At the r2SCAN+rVV10 level, Zn$_3$GeAs$_2$Se$_2$ (space group P-4m2) shows a bulk modulus of 70 GPa.
At the r2SCAN level, Ga$_2$Mg$_2$O$_5$ (space group C2/m) shows a net magnetic moment of 0.0 μB/atom.
At the r2SCAN level, NaHf$_6$O$_2$C$_3$N$_6$F$_{15}$ (space group P-6m2) shows a net magnetic moment of 0.0 μB/atom.
According to phonons alone in PBEsol, with the spins held in order, at 300 K, CoNi2 (space group Cmcm) has a phonon-limited mean free path of electrons at 300 K of 62.1 nm and a phonon-limited resistivity at 300 K of 2.22 μΩ cm.
According to r2SCAN+rVV10, La2ThO4Te (space group P4/mmm) has a volume of 19 Å³/atom.
According to r2SCAN, Mn$_3$MgN (space group Pm-3m) has a shear modulus of 72 GPa and a Young's modulus of 177 GPa.
According to r2SCAN+U, CuCoO2 (space group P63/mmc) (no spin) has a density of 6.52 g/cm³.
At the HSE06 level, VMgBiO$_5$ (space group P2$_1$/c) shows a theoretical least direct gap of 4.52 eV, a density of 5.41 g/cm³ and an energy above competing phases of -21 meV/atom. Experimentally, VMgBiO5 (P21/c) has a density of 5.455 g/cm³ (powder, calculated from X-ray cell, X-ray diffraction).
According to r2SCAN+rVV10, Al$_2$CuKTe$_4$ (space group I-4) has a net magnetic moment of 0.0 μB/atom.
According to DD-RSH-CAM with spin-orbit coupling, Hf$_4$Zn$_4$Cd$_2$Ba$_7$O$_{21}$ (space group Cmmm) has a theoretical band gap of 2.5 eV.
According to HSE06, OsFePb$_2$O$_6$ (space group I4mm) has a formation energy of -1.2 eV/atom.
According to r2SCAN, V$_4$BeSe$_7$S (space group R3m) has a density of 5.21 g/cm³, an energy above competing phases of 5 meV/atom and a cohesive energy of 4.29 eV/atom.
According to PBEsol, T1-Mo$_5$Si$_3$ has a logarithmic mean energy of the phonons that couple of 22.0 meV, a London penetration depth without defects of 71 nm, a coherence length without defects of 188 nm, a spread of the superconducting gap over the Fermi surface of 50 % and a product of λ and the phonons' mean square energy of 307 meV².
According to r2SCAN, Zn$_4$Pt (space group P2$_1$3) has a spin polarisation of the current, negative for the minority spin of 0.00 %, a lowest plasma frequency of any direction of 4.81 eV, a highest plasma frequency of any direction of 4.81 eV, a resistivity times mean free path of 17.7 10⁻¹⁶ Ω m², a resistivity times mean free path, along the best axis of 17.7 10⁻¹⁶ Ω m² and a resistivity times mean free path, along the worst axis of 17.7 10⁻¹⁶ Ω m².
At the r2SCAN+U level, Cr$_2$PdF$_8$ (space group P-1) shows a density of 4.14 g/cm³ and an energy above competing phases of 31 meV/atom.
According to HSE06, In$_4$SeS$_3$ (space group Pm) has a theoretical least direct gap of 2.28 eV.
At the r2SCAN level, RhSbSe (space group Pbca) shows a shear modulus of 69 GPa and a Young's modulus of 175 GPa.
According to HSE06, ZnRe2O8 (space group P-3m1) has a theoretical band gap of 5.5 eV.
According to anisotropic Eliashberg theory in PBEsol, with spin-orbit coupling, InNb$_6$Sb (space group Pm-3) has a superconducting temperature by anisotropic Eliashberg theory, with spin-orbit coupling of 16.4 K.
According to r2SCAN+rVV10, Be$_4$CdTe$_5$ (space group P-4m2) has a shear modulus of 31 GPa and a Young's modulus of 78 GPa.
At the r2SCAN level, GaMg$_3$N (space group Pm-3m) shows a density of 3.38 g/cm³, an energy above competing phases of 91 meV/atom, a cohesive energy of 3.01 eV/atom and a states at Fermi level of 0.27 per eV per atom.
According to r2SCAN+rVV10, TiTeS (space group P3m1) has a spin polarisation of the current, negative for the minority spin of 0.00 %, a root-mean-square Fermi velocity of 2.71 10⁵ m/s, a lowest plasma frequency of any direction of 0.54 eV, a resistivity times mean free path of 53.4 10⁻¹⁶ Ω m², a resistivity times mean free path, along the best axis of 38.4 10⁻¹⁶ Ω m² and a resistivity times mean free path, along the worst axis of 248.2 10⁻¹⁶ Ω m².
According to G0W0 from r2SCAN, 3R-NbS$_2$ has an inelastic mean free path of electrons at 5 eV by G0W0 of 0.4 nm, a lifetime of holes at 2 eV by G0W0 of 3.1 fs and an inelastic mean free path of holes at 2 eV by G0W0 of 1.0 nm.
According to HSE06+D3, TiS$_2$ (space group P6$_3$/mmc) has a volume of 18 Å³/atom. In the lab, TiS2 (C2/m) shows a volume of 39.12 Å³/atom (diffraction).